First-principles data

formula  space group  functional  result  expt.
CdInAsS  R3m, No. 160  HSE06+D3  calculated minimum direct band gap 1.00 eV; ρ$_{calc}$ 5.34 g/cm^3; energy above the convex hull of competing phases 22 meV atom⁻¹  -
RbNb$_2$PSe$_{10}$  Pc, No. 7  HSEsol  calculated minimum direct band gap 1.81 eV; bandgap calculated with spin–orbit coupling (SOC) 1.75 eV; ρ$_{calc}$ 4.77 g/cm^3; energy above the convex hull of competing phases -9 meV atom⁻¹  -
BaCaSn  Pnma, No. 62  r²SCAN  calculated minimum direct band gap 0.54 eV  -
SnVO4  I41md  HSE06  calculated minimum direct band gap 2.74 eV; bandgap calculated with spin–orbit coupling (SOC) 2.74 eV  -
MgZn2Te3  Cc  HSE06  calculated minimum direct band gap 2.48 eV; bandgap calculated with spin–orbit coupling (SOC) 2.18 eV; ρ$_{calc}$ 4.87 g/cm^3; energy above the convex hull of competing phases 11 meV atom⁻¹  -
CuBeGaSe$_3$  Cm, No. 8  HSE06  calculated minimum direct band gap 1.79 eV  -
Ga3AlP4  P-43m  HSE06  calculated minimum direct band gap 2.30 eV  -
AgIn$_5$Te$_8$  P$\bar{4}$2m, No. 111  HSE06  calculated minimum direct band gap 1.10 eV  AgIn5Te8 (alloy, I-42m): band gap 0.99 eV (UV-vis absorption)